Simulation summary

Task: estimate the PBEsol result for 3C-SiC (F-43m, No. 216) (under biaxial strain of +3% in the (111) plane, other dimensions fixed).
Answer: strain energy per atom 32.20 meV per atom and mean in-plane stress (negative in compression) 15.86 GPa

Q: What does SevenNet-0 (machine-learned potential) give for a sheet of Ca2FeO3Cl (isotropic in-plane strain of +2%)?
A: The strain energy per atom is 7.023 meV per atom and the average in-plane stress σ2D (+ tensile, − compressive) is 5.043 N/m.

Q: What does RPBE+D3 give for In2O3 (R3m, No. 160)?
A: The V/N is 14 Å^3/atom.
Experiment gives In2O3 (R-3c) a volume of 12.61 Å³/atom (diffraction).

Q: What does HSE06@PBE give for AgNaBr2 (R-3m) (on the lattice of AgNaCl2)?
A: The theoretical E_gap is 3.8 eV.

Q: What does PBE give for SiGeO4 (Cmmm, No. 65)?
A: The formation energy from the elements is -2.0 eV/atom.

Q: What does PBEsol give for Zr2CN (P4/mmm, No. 123) (+1.5% axial strain in the [001] direction)?
A: The min. optical phonon freq. at Γ (imag. as negative) is 211.0 cm⁻¹.

Task: estimate the PBEsol result for TiVGa5 (Pmc21, No. 26).
Answer: density of states within about 0.4 eV of the Fermi energy 0.483 states/eV per atom

Task: estimate the LDA result for w-BN (P63mc, No. 186) (+1% axial strain in the [1-100] direction).
Answer: strain energy per atom 1.635 meV per atom and uniaxial stress (tension positive) 9.435 GPa

Q: What does PBEsol give for CuAu2In3 (P3m1, No. 156)?
A: The formation energy from the elements is 0.0 eV/atom.

Task: estimate the PET-OMAD-S+D3(BJ) (machine-learned potential) result for HfPtS2Se2 (Pm).
Answer: VRH shear modulus G 30.13 GPa, E_Hill 76.43 GPa and Hill-averaged Poisson ratio 0.268

Q: What does r²SCAN+rVV10 give for MnCl2 (C2/m)?
A: The V/N is 23 Å^3/atom.

Task: estimate the PET-MAD-S 1.6 (machine-learned potential) result for C15 ScAl2 (Fd-3m, No. 227).
Answer: min. optical phonon freq. at Γ (imag. as negative) 195.4 cm⁻¹